Calculated properties

hybrid DFT (HSE06) gives CdZn3S4 (P3m1) (+1% biaxial strain in the (0001) plane) a calculated band gap of 2.83 eV. In the lab, Cd0.25Zn0.75S (alloy, P63mc) shows a band gap of 3.2 eV (film, optical absorption).
hybrid DFT (HSE06) gives AuCo4GaS8 (F-43m) (at 4 GPa) a calculated band gap of 1.60 eV.
DFT (LDA) gives FePt (P-6m2) a calculated band gap of 0.00 eV. Experiment gives FePt (P4/mmm) a band gap of 0 eV (metallic, no gap).
DFT (PBEsol) predicts that Ag3CuIn4 (Pmm2) (+1.5% biaxial strain in the (001) plane) has a calculated band gap of 0.00 eV.
DFT (PBE) predicts that CaO6SnTi2 (Amm2) has a calculated band gap of 1.79 eV.
B3PW91 predicts that S (P3121) has a calculated band gap of 3.96 eV. Experimentally, S (native sulfur, Fddd) has a band gap of 2.6 eV (approximate).
DFT (r2SCAN) predicts that ordered Ta0.8Nb0.2P (P-6m2) has a calculated band gap of 0.00 eV.
hybrid DFT (HSE06) predicts that I2K2Na2O (I4/mmm) has a calculated band gap of 2.68 eV.
GW (G₀W₀@PBE) predicts that ordered AlSe0.5S0.5 (P-6m2) has a calculated band gap of 2.20 eV.
HSE06@PBE predicts that SnGeTe2 (Cm) (-0.5% biaxial strain in the (100) plane) (remark: doubtful: the step to a band edge, which was taken from another method's bands, may not hold here) has a calculated band gap of 0.37 eV.
HSE06@PBE predicts that Zn2SSe (Cm) (+1% biaxial strain in the (100) plane, other dimensions held) has a calculated band gap of 2.68 eV.
rSCAN predicts that MoO3 (Cmcm) has a calculated band gap of 0.36 eV. Measurements on MoO3 (α, orthorhombic, Pnma) find an optical gap of 3.1 eV (powder, 298 K, approximate, UV-Vis diffuse reflectance).
GW (G₀W₀@PBE) gives ordered WS0.25Se1.75 (Pm) (remark: doubtful: the k-points may have missed a band edge, or a crossing of bands) a calculated band gap of 1.15 eV.
AM05 gives La2O6RuTi (Fm-3m) a calculated band gap of 0.20 eV.
DFT (PBEsol) gives ordered Hf0.5Ti0.5O2 (P21/m) a calculated band gap of 3.15 eV. In the lab, Hf0.5Ti0.5O2 (orthorhombic, Pbcn) shows an optical gap of 3.42 eV (film, annealed, indirect allowed transition, XPS Hf:Ti 0.38:0.62, optical absorption).
PBE+D3(BJ) predicts that Ge3Si3N8 (C2) (-2.4% uniaxial strain along [001]) has a calculated band gap of 3.16 eV.
DFT (PBEsol) gives Hg3Mg4O7 (R-3m) a calculated band gap of 0.00 eV.
HSE06@PBE predicts that ordered ZnSe0.5Te0.5 (Pm) (-1.5% biaxial strain in the (001) plane) has a calculated band gap of 1.89 eV. Measurements on unstrained ZnSe0.5Te0.5 (alloy, F-43m) find a band gap of 2.12 eV.
PBE+D3(BJ) gives zincblende AlAs (F-43m) (+3% uniaxial strain along [001]) a calculated band gap of 1.33 eV. Measurements on unstrained AlAs (cubic, F-43m) find a band gap of 2.16 eV (indirect).
GFN1-xTB (tight binding) predicts that AsB2N (Cmm2) (remark: doubtful: it relaxed to a cell whose proportions differ from the given one's by over 8%) has a calculated band gap of 0.10 eV.
DFT (PBEsol) predicts that B2CaO6Sn (R-3) (at 12 GPa) has a calculated band gap of 4.52 eV.
PBE0@PBE gives an isolated sheet of MoSSe a calculated band gap of 2.87 eV.
DFT (PBE) gives ordered BaZr0.5Ti0.5O3 (Fm-3m) a calculated band gap of 2.24 eV. When BaZr0.5Ti0.5O3 (alloy, Pm-3m) is measured, the band gap is 3.3 eV (diffuse reflectance).
LDA (VWN) predicts that orthorhombic GeS (Pnma) (+2% uniaxial strain along [010]) has a calculated band gap of 1.01 eV. Experimentally, unstrained GeS (orthorhombic, Pnma) has a band gap of 1.65 eV (direct).